DFT results

According to PET-MAD-S 1.6 (machine-learned potential), LaAgTa₂O₇ [I4̄m2] (-1% uniaxial strain along [110]) has a mean atomic volume of 14.7 Å³ per atom.
At the SevenNet-0 (machine-learned potential) level, Hf3ZrSe8 [P-4m2] shows a mean atomic volume of 23.6 Å³ per atom.
At the PBEsol level, Li₂InHg [Fm3̄m] (at 2 GPa) shows a mean atomic volume of 17.0 Å³ per atom.
At the PBEsol level, Ti₇C₃N₄ [R3m] (-0.75% biaxial strain in the (11-20) plane) shows a mean atomic volume of 9.4 Å³ per atom.
According to PBEsol, manganese arsenide (MnAs) [P6₃/mmc] (started as P63/mmc) has a mean atomic volume of 14.9 Å³ per atom. Experiment gives MnAs (Pnma) a volume of 16.73 Å³/atom (diffraction).
According to MACE-MPA-0 (machine-learned potential), Mg₄Zn₃O₇ [C2/m] (C2/m order with 48% unlike pairs) has a mean atomic volume of 9.9 Å³ per atom.
At the LDA level, EuZnSiSe₄ [Ama2] (-1% biaxial strain in the (010) plane) shows a mean atomic volume of 23.3 Å³ per atom.
According to PBE+D3, Cd₂SSe [R3̄m] (-0.8% biaxial strain in the (0001) plane) has a mean atomic volume of 21.5 Å³ per atom.
At the Stillinger-Weber (force field) level, Cd₄HgSSe₄ [R3m] shows a mean atomic volume of 27.2 Å³ per atom.
At the MACE-MPA-0 (machine-learned potential) level, Rb2Pd3Te4 [Fddd] (+2% uniaxial strain along [100]) shows a mean atomic volume of 32.1 Å³ per atom.
According to PBE, TaPV₂O₁₀ [P4] has a mean atomic volume of 12.9 Å³ per atom.
At the r2SCAN level, Pb₄Sn₃Ge [P4̄3m] shows a mean atomic volume of 36.9 Å³ per atom.